Simulation summary

| Formula | Symmetry | Case | experimental value | Method | Remark | Result |
|---|---|---|---|---|---|---|
| Ba2AgAuP2 | P-6m2 | - | - | PET-OMat-S (machine-learned potential) | - | bulk modulus 56 GPa |
| Rb2InCuCl6 | Fm-3m | -2.4% biaxial strain in the (001) plane | - | DFT (r2SCAN) | - | volume 25.3 Å³/atom |
| ordered W0.75Mo0.25Si2 | C2/m | -1.5% biaxial strain in the (010) plane | - | DFT (PBEsol) | - | lattice constant a 8.900 Å; lattice constant b 9.101 Å; lattice constant c 4.450 Å; density 9.266 g/cm³; mean distance to the nearest neighbour 2.559 Å; shortest distance from Si to its first shell of neighbours 2.552 Å |
| CaGeSi | R3m | - | - | DFT (PBEsol) | - | formation energy -0.46 eV/atom |
| Sr2CdWS6 | I4/m | - | - | DFT (PBEsol) | - | density of states within about 0.2 eV of the Fermi level 0.221 states/eV per atom |
| Ga4BAs2Sb3 | R3m | - | - | PET-MAD-S 1.6 (machine-learned potential) | without LO-TO splitting | highest zone-center phonon frequency 588 cm-1 |
| WPt | P4/mmm | -4.5% uniaxial strain along [110], other dimensions held | - | EAM (force field) | - | energy relative to the unstrained cell 18.35 meV/atom; uniaxial stress, positive in tension -7.677 GPa |
| ordered Ta0.25Nb0.75Bi | Pmm2 | - | - | DFT (PBE) | - | lattice constant a 3.840 Å; lattice constant b 3.856 Å; lattice constant c 12.57 Å; density 11.55 g/cm³; mean distance to the nearest neighbour 2.888 Å; shortest distance from Bi to its first shell of neighbours 2.884 Å |
| Hf2ZrS6 | C2/m | -4.5% biaxial strain in the (001) plane | - | PBE+D3(BJ) | - | volume 20.4 Å³/atom |
| Pb2ZrTiO6 | Pmm2 | - | - | DFT (PBE) | doubtful | hole mass (harmonic mean over directions) 0.580 m_e |
| HfCd2 | P63/mmc | +2% biaxial strain in the (0001) plane | - | DFT (PBEsol) | - | lattice constant a 5.706 Å; lattice constant c 8.785 Å; density 10.82 g/cm³; mean distance to the nearest neighbour 2.899 Å; shortest distance from Cd to its first shell of neighbours 2.735 Å; longest distance from Cd to its first shell of neighbours 3.275 Å |
| WGe2SiO8 | Immm | +1.2% biaxial strain in the (001) plane | - | PET-MAD-S 1.6 (machine-learned potential) | - | volume 9.7 Å³/atom |
| SrF2 | Pnma | - | SrF2 (Fm-3m): density = 4.24 g/cm³ (theoretical full density) | DFT (PBEsol) | - | density 4.787 g/cm³; mean distance to the nearest neighbour 2.451 Å; lattice constant a 6.257 Å; lattice constant b 3.769 Å; lattice constant c 7.391 Å; mean distance from the Sr site to its 7 nearest neighbours 2.487 Å |
| LaAgOTe | P3m1 | - | - | DFT (r2SCAN) | - | formation energy -1.69 eV/atom |
| ordered AlP0.25As0.75 | P-43m | +2% uniaxial strain along [001] | - | PBEsol+SOC | - | calculated smallest direct gap 1.065 eV |
| NaAu3Se2 | P-3m1 | - | - | PBEsol+D3(BJ) | - | mean electron effective mass 0.22 m_e |
| Cu2NiSn | Amm2 | +1.2% uniaxial strain along [010] | - | DFT (PBEsol) | - | longest distance from Cu to its first shell of neighbours 2.978 Å; mean transverse strain -0.420 % |
| Ba2SrCaTi4O12 | I4/mmm | -2% biaxial strain in the (110) plane | - | r2SCAN+rVV10 | - | energy relative to the unstrained cell 11.91 meV/atom; mean in-plane stress, positive in tension -8.204 GPa |
| Zr2Fe3Ge | P63/mmc | +1% uniaxial strain along [0001] | - | DFT (PBE) | - | density of states within about 0.4 eV of the Fermi level 0.631 states/eV per atom; spin polarisation near the Fermi level -5.86 %; largest spin moment on one atom 1.791 μB; energy relative to the unstrained cell 1.075 meV/atom; uniaxial stress, positive in tension 2.259 GPa |
| chalcopyrite-type ZnGeP2 | - | -1% biaxial strain in the (001) plane | - | PET-MAD-S 1.6 (machine-learned potential) | - | energy relative to the unstrained cell 1.495 meV/atom; mean in-plane stress, positive in tension -1.219 GPa |
| LiCo2Sn | Fm-3m | - | - | DFT (r2SCAN) | - | density of states within about 0.2 eV of the Fermi level 0.474 states/eV per atom; mean Fermi velocity 4.722 10⁵ m/s; shear modulus (Hill average) 78.72 GPa; Young's modulus (Hill average) 199.0 GPa; elastic constant C11 210.8 GPa; elastic constant C12 105.4 GPa |
| rhombohedral double perovskite Ba2BiSbO6 | - | +1.6% biaxial strain in the (10-10) plane, other dimensions held | - | MACE-MPA-0 (machine-learned potential) | - | energy relative to the unstrained cell 6.617 meV/atom; mean in-plane stress, positive in tension 3.938 GPa |
| PbCuTiO4 | I4mm | - | - | MACE-MPA-0 (machine-learned potential) | doubtful: it includes the strain energy of another functional's geometry | formation energy -1.64 eV/atom |
| FeCo3 | Cmmm | - | - | DFT (PBEsol) | - | density of states within about 0.2 eV of the Fermi level 1.057 states/eV per atom; mean Fermi velocity 2.795 10⁵ m/s; spin polarisation near the Fermi level -56.59 %; largest spin moment on one atom 2.428 μB |
| ordered Hf0.5Zr0.5O2 | Pmmn | +2.4% biaxial strain in the (001) plane | - | DFT (PBE) | - | energy relative to the unstrained cell 20.89 meV/atom; mean in-plane stress, positive in tension 12.16 GPa |
| H2MnO2 | - | freestanding sheet, +1% biaxial strain in its plane | - | hybrid DFT (HSE06) | - | net magnetic moment 1.00 μB/atom |
| Li2HCl | R-3m | +2% uniaxial strain along [1-100] | - | rev-vdW-DF2 | - | volume 13.3 Å³/atom |
| CuAlSb4O12 | P2/m | - | - | SevenNet-l3i5 (machine-learned potential) | - | bulk modulus 133 GPa |
| spinel Mn2TiO4 | Fd-3m | - | volume = 11.67 Å³/atom (diffraction) | PET-OMat-S (machine-learned potential) | not the ground state | volume 12.0 Å³/atom |
| SrAl2HfO6 | Imm2 | - | - | PBE0@PBE | - | calculated smallest direct gap 6.660 eV |
| SrSn2Si2 | P-3m1 | +1.5% uniaxial strain along [0001] | - | DFT (PBEsol) | doubtful | density of states within about 0.2 eV of the Fermi level 0.274 states/eV per atom |
| Mn2GaAlGe2 | P4mm | -1.6% biaxial strain in the (110) plane | - | DFT (PBE) | - | calculated band gap 0.00 eV |